{"compound": "Sc3Mg3In2", "space_group": "#160", "method": "r²SCAN+rVV10", "magnetization M [Bohr magnetons per atom]": 0.11}
{"compound": "Al2GeS", "space_group": "#122", "method": "r2SCAN meta-GGA", "density [g/cc]": 3.01, "E_hull (compound itself excluded from the hull) [meV/atom]": 41, "cohesive energy [eV/atom]": 4.01}
{"compound": "TiSn(BO3)2", "space_group": "#148", "method": "HSE06 hybrid DFT", "computed E_g^dir [eV]": 3.27}
{"compound": "Ti5TaC3", "space_group": "C2/m", "system": "(100) surface", "method": "r2SCAN meta-GGA", "remark": "on the Ti4Ta2C3 side of (100), next to Ta", "r2SCAN activation energy for dissociation of adsorbed H2 [eV]": 0.01, "r2SCAN TS energy for H2 dissociation relative to the gas-phase molecule and clean surface [eV]": -0.28}
{"compound": "SrLuCuS3", "space_group": "#63", "method": "r2SCAN meta-GGA", "formation energy from the elements [eV/atom]": -1.92}
{"compound": "Cu2Ga2TeSe3", "space_group": "#5", "method": "r2SCAN meta-GGA", "volume [Å³ per atom]": 23.1}
{"compound": "Cu8MnV7O32", "space_group": "#8", "method": "r²SCAN+U+rVV10", "density [g/cc]": 4.66, "E_hull (compound itself excluded from the hull) [meV/atom]": 156}
{"compound": "ThHg3", "space_group": "#194", "method": "r2SCAN meta-GGA", "formation energy from the elements [eV/atom]": -0.31}
{"compound": "Sc4SbTe4", "space_group": "#12", "system": "(101) surface plane", "method": "r²SCAN+rVV10", "workfunction [eV]": 4.06}
{"compound": "Sc11Cu4Al9", "space_group": "Cmmm", "method": "r2SCAN meta-GGA", "magnetization M [Bohr magnetons per atom]": 0.00}
{"compound": "Sc5C", "space_group": "C2/m", "system": "(30-2) surface", "method": "r2SCAN meta-GGA", "specific surface energy [J/m²]": 1.27}
{"compound": "MgRh31", "space_group": "#221", "method": "r2SCAN meta-GGA", "formation energy from the elements [eV/atom]": -0.03}
{"compound": "Ba2Ge", "space_group": "#62", "method": "r2SCAN meta-GGA", "volume [Å³ per atom]": 39.0, "experiment": "volume = 38.42 Å³/atom (diffraction)"}
{"compound": "chalcopyrite-type LiPN2", "method": "r²SCAN+rVV10", "formation energy from the elements [eV/atom]": -1.01}
{"compound": "hexagonal close-packed yttrium", "system": "(0001) surface plane", "method": "r2SCAN meta-GGA", "remark": "on (0001), with the saddle 3.73 eV below the gas", "N2 dissociation barrier starting from the gas-phase molecule at the r2SCAN level [eV]": 0.00}
{"compound": "ternary skutterudite Rh2Ge3Se3", "space_group": "#148", "method": "r²SCAN+rVV10", "magnetization M [Bohr magnetons per atom]": 0.00}
{"compound": "InMoO4", "space_group": "#65", "method": "r²SCAN+rVV10", "density [g/cc]": 6.37, "E_hull (compound itself excluded from the hull) [meV/atom]": 30, "cohesive energy [eV/atom]": 5.35}
{"compound": "Th2S3-type titanium(III) oxide", "method": "HSE06 hybrid DFT", "computed E_g^dir [eV]": 1.01, "density [g/cc]": 5.37, "E_hull (compound itself excluded from the hull) [meV/atom]": 81, "experiment": "Ti2O3 (hexagonal, R-3c): density = 4.6 g/cm³ (theoretical density)"}
{"compound": "RbBaMn4As4", "space_group": "#123", "method": "r2SCAN meta-GGA", "density [g/cc]": 5.12, "E_hull (compound itself excluded from the hull) [meV/atom]": 6, "cohesive energy [eV/atom]": 3.51, "DOS at E_F [per eV per atom]": 0.50}
{"compound": "Sr7Pb3N2", "space_group": "#65", "method": "r2SCAN meta-GGA", "bulk modulus B [GPa]": 39}
{"compound": "TiAl31Bi16Sb16", "space_group": "#5", "method": "r²SCAN+rVV10", "remark": "the magnetic order is undecided", "magnetization M [Bohr magnetons per atom]": 0.02}
{"compound": "beta-Mn-type Mo3Al2C", "method": "r²SCAN+rVV10", "magnetization M [Bohr magnetons per atom]": 0.00}
{"compound": "LaGeSb", "space_group": "#63", "system": "(010) surface plane", "method": "r2SCAN meta-GGA", "workfunction [eV]": 4.72}
{"compound": "half-Heusler lanthanum platinum bismuthide", "method": "r2SCAN meta-GGA", "volume [Å³ per atom]": 27.8}
{"compound": "Li2MnO2", "space_group": "P-3m1", "method": "r²SCAN+U", "magnetization M [Bohr magnetons per atom]": 0.00}
{"compound": "Zn15BeTi16O48", "space_group": "#146", "method": "r²SCANh", "density [g/cc]": 5.18, "E_hull (compound itself excluded from the hull) [meV/atom]": 49}
{"compound": "Sr2InRuO6", "space_group": "#12", "system": "(111) surface plane", "method": "r2SCAN meta-GGA", "specific surface energy [J/m²]": 1.26}
{"compound": "Li3MgPt2", "space_group": "#25", "method": "r²SCAN+rVV10", "density [g/cc]": 8.44, "E_hull (compound itself excluded from the hull) [meV/atom]": 38, "cohesive energy [eV/atom]": 3.69, "DOS at E_F [per eV per atom]": 0.28}
{"compound": "RbCuTe3", "space_group": "#14", "method": "r2SCAN meta-GGA", "formation energy from the elements [eV/atom]": -0.40}
{"compound": "2H-WS2", "space_group": "P63/mmc", "method": "HSE06 hybrid DFT", "computed band gap E_g [eV]": 1.60, "experiment": "band gap = 1.4 eV (layered van der Waals crystal, 300 K, ionic liquid-gated ambipolar transistor transfer curves)"}
{"compound": "CuInSn3S8", "space_group": "#160", "method": "r²SCAN+rVV10", "volume [Å³ per atom]": 21.8}
{"compound": "HgPb3", "space_group": "P4/mmm", "method": "r²SCAN+rVV10", "G [GPa]": 8, "Young's modulus E [GPa]": 23}